Computed values

monoclinic Ti2SiO6 [C2]
functional: PBE
volume: 17.1 Å³/atom

trigonal PtNiAl3 [P3m1], -0.5% (11-20) biaxial strain
functional: PBEsol
volume: 14.6 Å³/atom

monoclinic HfNbV2O8 [C2/m], nonmagnetic calculation
functional: PBE
volume: 11.2 Å³/atom

rhombohedral LiAgO [R3m]
functional: PBE
volume: 12.3 Å³/atom

hexagonal MoSn2 [P6_222]
functional: PBE
volume: 19.9 Å³/atom

tetragonal YRu2Si2 [I4/mmm]
functional: PET-OMat-S (machine-learned potential)
volume: 16.7 Å³/atom

monoclinic CsCoB3F12 [Cm]
functional: PBE+U
volume: 15.4 Å³/atom

MgZnO2 [P3m1], at 8 GPa
functional: PBE+D3(BJ)
volume: 11.3 Å³/atom

cubic Pd3Fe [Fm-3m]
functional: PBE
volume: 14.9 Å³/atom

monoclinic ordered InAs0.75Sb0.25 [Cm]
functional: PET-OMAD-S+D3(BJ) (machine-learned potential)
volume: 28.8 Å³/atom

trigonal ZrSnO4 [P-3m1], -1.5% (0001) biaxial strain
functional: LDA
volume: 12.8 Å³/atom

rhombohedral Al2S3 [R-3c], -1.5% (0001) biaxial strain
functional: PET-MAD-S 1.6 (machine-learned potential)
volume: 16.9 Å³/atom

rhombohedral HfWCSi [R3m], +1.6% (0001) biaxial strain
functional: r2SCAN
volume: 14.5 Å³/atom

orthorhombic TiVW [Imma]
functional: PET-OMat-S (machine-learned potential)
volume: 16.1 Å³/atom

hexagonal NaO [P-62m], -0.8% (11-20) biaxial strain
functional: LDA
volume: 11.3 Å³/atom
expt.: unstrained NaO (P-62m): volume 12.40 Å³/atom (diffraction)

Li2HfWO6 [R3]
functional: PBE
volume: 10.9 Å³/atom

monoclinic Sn4GeSi7 [Pm], -2% (001) biaxial strain
functional: PBEsol
volume: 23.8 Å³/atom

tetragonal ordered Sn0.25Ge0.75 [P-4m2], +1% (100) biaxial strain
functional: GFN1-xTB (tight binding)
volume: 26.3 Å³/atom

trigonal Ga2InAlP4 [P3m1], 30% unlike-species pairs, P3m1 ordering
functional: PET-OMat-S (machine-learned potential)
volume: 22.2 Å³/atom

rock-salt SnS
functional: rev-vdW-DF2
volume: 24.5 Å³/atom
expt.: volume 24.39 Å³/atom (diffraction)

tetragonal SrZnOsO4 [I4mm]
functional: MACE-MPA-0 (machine-learned potential)
volume: 13.3 Å³/atom

hexagonal BaLaZn2Ge2 [P-6m2]
functional: PBE
volume: 25.8 Å³/atom

fluorite-type SrF2, under 4 GPa
functional: r2SCAN
volume: 15.5 Å³/atom
expt.: SrF2 (Fm-3m) at ambient pressure: volume 16.26 Å³/atom (diffraction)

rock-salt YS [Fm-3m]
functional: SCAN
volume: 21.0 Å³/atom
expt.: volume 20.65 Å³/atom (diffraction)